DFT results

orthorhombic W2MoN3 (Imm2), Imm2 order with 42% unlike pairs
functional: LDA
N(E) within ~0.4 eV of EF: 0.531 states/eV per atom

tetragonal Fe2PtNi9 (P4/mmm)
functional: WC
N(E) within ~0.4 eV of EF: 1.063 states/eV per atom
electron spin polarization in an energy window around EF: -49.45 %
maximum atom-resolved spin moment: 2.813 μB

trigonal Ni5Cu3Al4 (P3m1), at 5 GPa
functional: GGA-PBE
N(E) within ~0.4 eV of EF: 0.476 states/eV per atom

trigonal Ga5AlN5P (P3m1), at 4 GPa
functional: GGA-PBEsol
N(E) within ~0.4 eV of EF: 0.053 states/eV per atom

Mn3Ni6InGa2 (P-3m1), +1.2% biaxial strain in the (0001) plane
functional: GGA-PBEsol
N(E) within ~0.4 eV of EF: 0.695 states/eV per atom
electron spin polarization in an energy window around EF: -28.11 %
maximum atom-resolved spin moment: 3.463 μB

monoclinic GeSi5C5Sn (Pm), +2% biaxial strain in the (001) plane, other dimensions held
functional: r²SCAN
N(E) within ~0.4 eV of EF: 0.096 states/eV per atom

WMo3SeTe7 (Pm), +1.6% biaxial strain in the (001) plane
functional: r2SCAN+rVV10
N(E) within ~0.4 eV of EF: 0.318 states/eV per atom

rhombohedral Rb4Au7Sn2 (R-3m), +0.75% biaxial strain in the (11-20) plane
functional: WC
N(E) within ~0.4 eV of EF: 0.227 states/eV per atom
elastic strain energy: 0.371 meV atom⁻¹
average in-plane stress (tensile positive): 0.294 GPa

orthorhombic Hf3Ni2Si3 (Cmcm), +1% biaxial strain in the (001) plane
functional: r²SCAN
N(E) within ~0.4 eV of EF: 0.438 states/eV per atom

In2Ga (Fmmm), Fmm2 order
functional: LAK
N(E) within ~0.4 eV of EF: 0.400 states/eV per atom

orthorhombic Zr3NbO8 (Amm2)
functional: GGA-PBEsol
remark: doubtful
N(E) within ~0.4 eV of EF: 0.302 states/eV per atom

orthorhombic PdWS4 (Imma)
functional: GGA-PBE
N(E) within ~0.4 eV of EF: 0.531 states/eV per atom

VTaGe4 (Pmc21)
functional: LDA
N(E) within ~0.4 eV of EF: 0.564 states/eV per atom

W3ReS8 (Pmm2), -1.2% uniaxial strain along [001]
functional: GFN1-xTB (tight binding)
remark: doubtful: it relaxed to a cell whose proportions differ from the given one's by over 8%
N(E) within ~0.4 eV of EF: 0.201 states/eV per atom
elastic strain energy: 1.173 meV atom⁻¹
applied uniaxial stress (σ > 0 for tension): -1.755 GPa

monoclinic RuCo3NiSi10 (Cm), +2% uniaxial strain along [010]
functional: r²SCAN
N(E) within ~0.4 eV of EF: 0.333 states/eV per atom
elastic strain energy: 2.790 meV atom⁻¹
applied uniaxial stress (σ > 0 for tension): 3.537 GPa

hexagonal Zr10Al3Sb3 (P-62m)
functional: GGA-PBEsol
N(E) within ~0.4 eV of EF: 0.656 states/eV per atom

gray antimony (Sb)
functional: PBE+D3(BJ)
remark: doubtful: the k-mesh, or the interpolation on it, may be too coarse
N(E) within ~0.4 eV of EF: 0.197 states/eV per atom

monoclinic Ni8GeSi7 (Cm), -1% biaxial strain in the (001) plane
functional: LDA
N(E) within ~0.4 eV of EF: 0.275 states/eV per atom

orthorhombic ZrTi3V2N6 (Pmm2), +1.6% biaxial strain in the (001) plane
functional: GGA-PBEsol
N(E) within ~0.4 eV of EF: 0.600 states/eV per atom
elastic strain energy: 8.541 meV atom⁻¹
average in-plane stress (tensile positive): 8.904 GPa

tetragonal LaMn2Ge2 (I4/mmm), spins alternating (110) planes
functional: GGA-PBEsol
N(E) within ~0.4 eV of EF: 0.953 states/eV per atom
electron spin polarization in an energy window around EF: 1.14 %
maximum atom-resolved spin moment: 2.478 μB
energy referenced to the solution from a ferromagnetic initial guess: 118.8 meV per Mn atom
measured: LaMn2Ge2 (I4/mmm): ordered moment = 3 μB (for Mn, 2 K, neutron diffraction)

orthorhombic CrTi2TaC4 (Cmmm), -1% uniaxial strain along [001]
functional: GGA-PBE
N(E) within ~0.4 eV of EF: 0.310 states/eV per atom
maximum atom-resolved spin moment: 1.488 μB
elastic strain energy: 1.652 meV atom⁻¹
applied uniaxial stress (σ > 0 for tension): -4.799 GPa

tetragonal Mn2AuZn (P4/mmm)
functional: GGA-PBE
N(E) within ~0.4 eV of EF: 0.602 states/eV per atom
maximum atom-resolved spin moment: 3.524 μB

TaGe2Sb (P3m1)
functional: LDA
N(E) within ~0.4 eV of EF: 0.531 states/eV per atom

trigonal NbSSe (P3m1)
functional: LDA
remark: doubtful
N(E) within ~0.4 eV of EF: 0.698 states/eV per atom